With HSE06 hybrid DFT, we obtain for InGa3P3Sb (space group P3m1) a volume per atom of 23.7 Å^3/atom.
With r2SCAN meta-GGA, we obtain for orthorhombic SnGeSSe (space group Pmmn) (at 1 GPa) a volume per atom of 23.9 Å^3/atom.
With vdW-DF-cx, we obtain for hexagonal WMoS₄ (space group P-6m2) (+3% biaxial strain in the (0001) plane) a volume per atom of 18.5 Å^3/atom.
With rev-vdW-DF2, we obtain for hexagonal TiPdGe (space group P-62m) a volume per atom of 15.6 Å^3/atom. Experiment gives it a volume of 15.52 Å³/atom (293 K, diffraction).